Simulation summary

With r2SCAN meta-GGA, we obtain for Al1 As3 Ga3 N1 (space group Cm) a lowest optical phonon at the zone centre (negative if imaginary) of 51.55 cm⁻¹.

Calculations on Ge1 N4 Si1 Zn2 (space group Pc) with r2SCAN+D3(BJ)-ATM yield a mean electronic relative permittivity of 5.102 and a long-wavelength refractive index (mean over directions) of 2.259.

With HSE06 hybrid DFT, we obtain for Cu1 Hf1 Ti1 (space group P4/nmm) an energy of formation of -0.10 eV/atom.

With PET-OMAD-S+D3(BJ) (machine-learned potential), we obtain for Be5 Cd1 Hg1 S7 (space group R3m) a lowest optical phonon at the zone centre (negative if imaginary) of 23.57 cm⁻¹.

With GGA-PBEsol, we obtain for As3 Ga4 P1 (space group I-42m) an elastic Debye temperature of 354.0 K.

With r2SCAN meta-GGA, we obtain for Ag1 Au1 Ca2 Te6 Y2 (space group Amm2) ((001) in-plane biaxial strain of -1%) a volume of 29.3 Å³/atom.

With r2SCAN meta-GGA, we obtain for TaW4N5 (space group Amm2) a density of states within about 0.2 eV of the Fermi level of 0.433 states/eV per atom.

Calculations on Ca1 Sn1 Zn1 (space group P63/mmc) with GGA-PBEsol yield a resistivity times mean free path, ρλ (along c) of 42.37 10⁻¹⁶ Ω m².

Calculations on La2Pd2O5 (space group P42/m) with GGA-PBEsol yield an energy of formation of -2.25 eV/atom.

With r2SCAN+D3(BJ)-ATM, we obtain for Bi3 O8 Sb1 (space group P-1) (remark: doubtful) a hole mass (harmonic mean over directions) of 2.877 m_e.

Calculations on Sr2Fe3O5 (space group Cmmm) with HSE06 hybrid DFT yield a volume of 14.1 Å³/atom.

With vdW-DF-cx, we obtain for C4 Si1 Ti2 V1 (space group P3m1) (under uniaxial strain of -1.5% in the [11-20] direction) a density of states within about 0.2 eV of the Fermi level of 0.345 states/eV per atom.

With PET-OMAD-S (machine-learned potential), we obtain for Cu2 Mg1 Zn4 (space group I4/mmm) a shear modulus (Hill average) of 29.84 GPa, a Young's modulus (Hill average) of 81.05 GPa, an elastic constant C11 of 130.5 GPa, an elastic constant C12 of 98.42 GPa, an elastic constant C13 of 51.89 GPa and an elastic constant C33 of 190.0 GPa.

With DD-r2SCANH+SOC, we obtain for Au1 Bi1 O8 W2 (space group I-4) a calculated smallest direct gap of 2.708 eV.

With r2SCAN meta-GGA, we obtain for Hf3 Mo2 Pt2 Ti1 (space group I4mm) a density of 13.86 g/cm³, a mean distance to the nearest neighbour of 2.799 Å, a lattice constant a of 4.665 Å, a lattice constant c of 12.84 Å, a mean distance from Hf to its 14 nearest neighbours of 3.023 Å and a mean distance from Ti to its 14 nearest neighbours of 3.008 Å.

Calculations on LaPd4Zn (space group Cmmm) (-1.5% biaxial strain in the (100) plane) with HISS (remark: without LO-TO splitting) yield a top optical phonon of 253 cm-1.

With LDA (VWN), we obtain for Re2 S3 Te1 (space group Pm) a density of states within about 0.2 eV of the Fermi level of 0.309 states/eV per atom.

With r2SCAN meta-GGA, we obtain for AlGe2Sb (space group I-42d) a volume of 26.4 Å³/atom.

Calculations on rock-salt indium phosphide (space group Fm-3m) ((110) in-plane biaxial strain of +0.5%) with GGA-PBEsol (remark: without LO-TO splitting) yield a top optical phonon of 174 cm-1. In experiments on InP (F-43m), the highest zone-centre phonon is 304 cm⁻¹ (at room temperature, by Raman scattering, on a single crystal).

With r2SCAN+D3(BJ), we obtain for MgCdZn2Te4 (space group I-42m) a mean electron mass of 0.13 m_e.

With r2SCAN+rVV10, we obtain for Hf2 In1 N1 (space group R3m) a volume of 16.6 Å³/atom.

Calculations on Cd1 Hg1 Mg2 S1 Se3 (space group Amm2) with GGA-PBEsol yield a mean electron mass of 0.12 m_e.

With GGA-PBEsol, we obtain for Bi2 In5 O14 Y1 (space group C2/m) a calculated band gap of 0.35 eV.

With r2SCAN meta-GGA, we obtain for Al1 As2 Ga2 P1 (space group I-4m2) (under uniaxial strain of +1% in the [100] direction) a static permittivity of 11.7.

Calculations on alpha-quartz silica (space group P3221) (1.5 GPa) with r2SCAN meta-GGA yield an elastic constant C33 of 120.3 GPa, an elastic constant C44 of 60.63 GPa, a Poisson's ratio (Hill average) of 0.136, a longitudinal speed of sound in a polycrystal of 6.197 km/s, a transverse speed of sound in a polycrystal of 4.023 km/s and an elastic Debye temperature of 570.5 K. Measurements on SiO2 (P3121) at ambient pressure find a transverse speed of sound of 4.09 km/s (295 K, Voigt-Reuss-Hill average of measured elastic constants). Measurements on SiO2 (quartz, P3121) at ambient pressure find a C33 of 106.1 GPa (single crystal), a Poisson's ratio of 0.08 (isotropic mean value for mineral) and a longitudinal speed of sound of 5.73 km/s (natural). Measurements on SiO2 (α, P3121) at ambient pressure find a Debye temperature of 572 K (calorimetric, from low-temperature specific heat). Measurements on SiO2 (α-quartz, P3121) at ambient pressure find a C44 of 58.65 GPa (single crystal, 298 K).

Calculations on InTaO4 (space group Cmmm) (+2% uniaxial strain along [100], other dimensions held) with DD-RSH-CAM yield a calculated band gap of 4.88 eV.

With optB86b-vdW, we obtain for Br6 Li2 Re1 (space group R-3) (remark: not the ground state; doubtful) a mean electron mass of 1.64 m_e.

Calculations on Cd2 Se3 Zn1 (space group P3m1) (under uniaxial strain of -2% in the [0001] direction) with HSE06 hybrid DFT yield a mean transverse strain of 0.608 %.

Calculations on K2 O2 Zn1 (space group I4/mmm) with EV93 yield a mean electronic relative permittivity of 2.726, a long-wavelength refractive index (mean over directions) of 1.651 and a birefringence (extraordinary less ordinary index) of 0.117.

With SG4, we obtain for Ba2IrO4 (space group I4/mmm) (-0.5% biaxial strain in the (110) plane) a density of states within about 0.2 eV of the Fermi level of 0.520 states/eV per atom, an energy relative to the unstrained cell of 0.598 meV/atom and a mean in-plane stress, positive in tension of -1.081 GPa.

Calculations on palmierite-type Ba3Nb2O8 (space group R-3m) (-1.6% biaxial strain in the (0001) plane) with r2SCAN meta-GGA (remark: without LO-TO splitting) yield a top optical phonon of 859 cm-1.

Calculations on C2 P2 Ti3 V1 (space group P3m1) with r2SCAN meta-GGA yield an energy of formation of -1.08 eV/atom.